DFT results

GGA-PBEsol predicts that a neutral missing aluminum atom (v(Al)) (site 3 of 4) in a sheet of Al8Te4SeS3 (32-atom cell) (remark: doubtful) has a net spin moment of the cell of 0.333 μB and a largest spin moment on one atom of 0.058 μB.
In experiments on Co3Se4 (C2/m), the volume is 16.40 Å³/atom (diffraction). GGA-PBEsol gives Co3Se4 [C2/m] a volume of 15.3 Å³ per atom.